Formula & Space group & Case & lab value & Theory & Remark & VBM depth below vacuum [eV] \\
\hline
Ta$_2$O$_5$(010) surface & Pmmn, no. 59 & 13.0 Å film & - & DFT-PBEsol & - & 5.64 \\
monoclinic ZrO2 & P21/c & (001) surface, 5.2 Å film & - & DFT-PBEsol & - & 7.13 \\
Bi$_2$O$_2$Te(101) surface & I4/mmm, no. 139 & 7.6 Å film & - & DFT-PBEsol & - & 4.15 \\
InGaSe2 & P-3m1 & sheet, 1 layer & - & r²SCAN+D4 & doubtful & 6.36 \\
TiSiC$_2$(11$\bar{2}$0) surface & P6$_3$mc, no. 186 & 8.0 Å film & - & DFT-PBE & - & 4.31 \\
AlN & P$\bar{6}$m2, no. 187 & 2D form, 2 layers & AlN (P63mc): ionisation energy 9.5 eV (air-exposed epitaxial film, unchanged after sputter and anneal, synchrotron ARUPS) & rVV10 & doubtful & 5.67 \\
MgZnO2 & P3m1 & (11-20) surface, 4.9 Å film & - & PBE+D3 & - & 5.33 \\
In$_3$PAsSb(100) surface & Imm2, no. 44 & 8.9 Å film & - & DFT-PBE & - & 4.69 \\
Hg$_3$SeTe$_2$(100) surface & I$\bar{4}$m2, no. 119 & 4.5 Å film & - & DFT-PBEsol & - & 5.04 \\
wurtzite GaAs(10$\bar{1}$0) surface & P6$_3$mc, no. 186 & 10.6 Å film & GaAs (F-43m): ionisation energy 5.5 eV (sum of gap and electron affinity) & HSE06@PBE & - & 5.27 \\
TiO$_2$(B) & C2/m, no. 12 & (110) face, 7.1 Å film & TiO2 (P42/mnm): ionisation energy 8 eV ((110) face) & DFT-PBEsol & - & 7.37 \\
SnSi$_2$(100) surface & C2/m, no. 12 & 18.5 Å film, hydrogen-capped & - & DFT-HSE06 & - & 4.76 \\
BaBiO$_2$Cl(100) surface & Cmcm, no. 63 & 8.7 Å film & - & DFT (LDA) & - & 4.92 \\
InScZnO$_4$(11$\bar{2}$0) surface & R3m, no. 160 & 6.8 Å film & - & DFT-r2SCAN & - & 5.67 \\
LiNO₂ & Imm2 & (100)-oriented surface, 9.9 Å film & - & HSE06@PBE & - & 7.67 \\
Sn$_2$S$_3$Se & Pmc2$_1$, no. 26 & 2D form, 1 layer & - & revPBE+D3(BJ) & doubtful & 6.43 \\